Simulation summary

When RbZnI3 (space group C2/m) is calculated with r2SCAN+D3(BJ)+SOC, the directionally averaged hole effective mass (harmonic mean) is 0.937 m_e.
When the Ag_{Cu} defect in rhombohedral Sc4IrCu2Al (space group R-3m, No. 166) (sublattice concentration 1/8) is calculated with DFT (r2SCAN), the N(E) within ~0.4 eV of E_F is 0.570 states/eV per atom.
We ran hybrid DFT (HSE06) on the N_{S} defect (site 4 of 4) in monoclinic CsCrP2S7 (space group C2, No. 5) (sublattice concentration 1/28) and found that its calculated largest energy gap near the Fermi level is 1.915 eV, its calculated electronic gap between occupied and empty levels is 1.915 eV, its total magnetic moment per cell is 11 μ_B and its maximum spin magnetic moment on a single atom is 3.012 μ_B.
We ran DFT-PBEsol on the Y_{Hf} defect in tetragonal perovskite strontium hafnate (sublattice concentration 1/6) (remark: doubtful: the cell's symmetry or starting geometry may have kept it from a lower structure) and found that its substitution energy E_sub is 3.32 eV.
We ran DFT (LDA) on the (100) surface of Cd2OSe (space group Cmc21) (9.3 Å film) and found that its electron affinity χ is 4.91 eV.
We ran DFT (r2SCAN) on the (10-10) surface of hexagonal Sr3AuIn3Ge2 (space group P-62m, No. 189) (slab thickness = 19.6 Å) and found that its calculated band gap E_g is 0.00 eV.
When the (001) surface of C54 TiGe2 (space group Fddd) (4.4 Å film) is calculated with r2SCAN+rVV10, the electron work function is 3.79 eV.
We ran hybrid DFT (HSE06) on the (001) surface of Rh2WO6 (space group P42/mnm) (13.5 Å film) and found that its calculated minimum direct band gap is 0.866 eV.
When the Co_{Ir} defect in rhombohedral LaIrAl2 (space group R3m, No. 160) (sublattice concentration 1/16) is calculated with vdW-DF2 (remark: doubtful: it includes the strain energy of another functional's geometry), the substitution energy E_sub is 1.46 eV.
We ran vdW-DF2 on the (101) surface of tetragonal Ti3ZnAl2 (space group P4/mmm, No. 123) (slab thickness = 10.8 Å) and found that its calculated band gap E_g is 0.00 eV.
When the V_{O} (q = 0) defect (7-fold site) in orthorhombic K2PdO2 (space group Cmc2_1, No. 36) (calculated in a cell of 30 atoms) is calculated with DD-r2SCANH, the calculated largest energy gap near the Fermi level is 3.122 eV and the calculated electronic gap between occupied and empty levels is 3.122 eV.
We ran r2SCAN+SOC on the (10-11) surface of rhombohedral Pt2Sn3 (space group R-3c, No. 167) (slab thickness = 11.1 Å) (remark: doubtful: it includes the strain energy of another functional's geometry) and found that its surface energy is 1.06 J/m^2.
When Ti4Pd5Zn (space group P4/mmm) is calculated with DFT (r2SCAN), the lattice parameter a is 2.831 angstrom and the c lattice constant is 18.75 angstrom.
We ran r2SCAN+rVV10 on Ge substituting for Ga (14-fold site) in YRuGa3 (space group Pm-3m) (1 in 18) and found that its substitution energy E_sub is -0.34 eV.
When chalcopyrite lithium aluminum telluride is calculated with DFT (r2SCAN), the lattice parameter a is 6.390 angstrom and the c lattice constant is 11.83 angstrom. In experiments on it, a = 6.351, c = 11.691 Å.
When the Au_{Mg} defect in tetragonal MgBeZn2O4 (space group I-42m, No. 121) (sublattice concentration 1/4) is calculated with DFT (r2SCAN), the reflectance R at λ = 589 nm is 10.33 %, the n at 589 nm is 1.900, the optical extinction coefficient at a wavelength of 589 nm is 0.257, the n at 193 nm is 2.000 and the optical extinction coefficient at a wavelength of 193 nm is 0.479.